Computed values

Task: estimate the PET-OMAD-S (machine-learned potential) result for Pd4Se (space group P-421c, #114) (+2.4% uniaxial strain along [001]).
Answer: volume per atom 15.4 Å3/atom

Q: What does SevenNet-0+D3(BJ) (machine-learned potential) give for Mg2Si (space group Fm-3m)?
A: The volume per atom is 20.6 Å3/atom.
Experimentally, it has a volume of 21.22 Å³/atom (diffraction).

Task: estimate the MACE-MPA-0 (machine-learned potential) result for barium aluminate (space group P6322, #182).
Answer: volume per atom 15.5 Å3/atom
Experiment gives it a volume of 14.88 Å³/atom (diffraction).

Task: estimate the r2SCANh result for CaLa2TiO6 (space group R-3).
Answer: volume per atom 13.5 Å3/atom

Q: What does GFN1-xTB (tight binding) give for α-tin (space group Fd-3m, #227) (-2.4% biaxial strain in the (001) plane)?
A: The volume per atom is 33.9 Å3/atom.
Experimentally, unstrained Sn (Fd-3m) has a volume of 34.19 Å³/atom (diffraction).

Task: estimate the r2SCAN-L result for Au2SnCuIn2 (space group P-4m2).
Answer: volume per atom 22.7 Å3/atom

Q: What does PET-MAD-S 1.6 (machine-learned potential) give for HgZn5Se6 (space group C222, #21)?
A: The volume per atom is 23.8 Å3/atom.

Task: estimate the PET-OMat-S (machine-learned potential) result for Mn2GaSi (space group P4/mmm, #123).
Answer: volume per atom 12.6 Å3/atom

Q: What does PBEsol give for VMo3 (space group Fm-3m, #225)?
A: The volume per atom is 14.7 Å3/atom.

Q: What does r2SCAN give for CaO2 (space group Immm) (-1.5% biaxial strain in the (100) plane)?
A: The volume per atom is 12.6 Å3/atom.

Task: estimate the PBEsol result for Ta3TiMo2 (space group P4/mmm, #123).
Answer: volume per atom 16.6 Å3/atom

Q: What does PET-MAD-S 1.6 (machine-learned potential) give for InCu (space group P63/mmc, #194) (at 20 GPa)?
A: The volume per atom is 15.7 Å3/atom.